Computed values

Formula & Symmetry & System & Theory & Remark & Result & experiment \\
\hline
AlN (aluminium nitride) & R3m, #160 & +0.8% uniaxial strain along [0001] & DFT-HSE06 & - & calculated direct band gap 5.603 eV & AlN (F-43m): smallest direct gap = 5.93 eV (film, spectroscopic ellipsometry) \\
K1 Sb1 Te2 & R3m, #160 & - & DFT-PBEsol & - & θD^el 178.6 K & - \\
2H-tungsten(IV) selenide & - & +4.5% shear strain between [11-20] and [0001] & DFT (LDA) & - & strain energy 2.477 meV/atom; stress in shear 0.863 GPa & - \\
ZnTiO3 (zinc metatitanate) & P-1, #2 & +2% biaxial strain in the (001) plane, other dimensions held & DFT-r2SCAN & - & strain energy 6.672 meV/atom; mean in-plane stress (negative in compression) 3.677 GPa & - \\
K2 O7 Sr1 Ta2 & I4/mmm, #139 & - & SCAN+rVV10 & - & cell volume per atom 14.2 Å3/atom & volume = 14.42 Å³/atom (diffraction) \\
Al1 Cl6 Ru1 & R-3m, #166 & +1% uniaxial strain along [0001] & sX-LDA & not the ground state & net spin moment 0.00 μB per atom & - \\
SrCaCdAsSb & Cmc21 & -1% uniaxial strain along [100] & MS0 & - & calculated direct band gap 0.793 eV & - \\
CuPt-type GaAs0.5Sb0.5 & - & - & DFT (LDA) & - & cell volume per atom 25.0 Å3/atom & - \\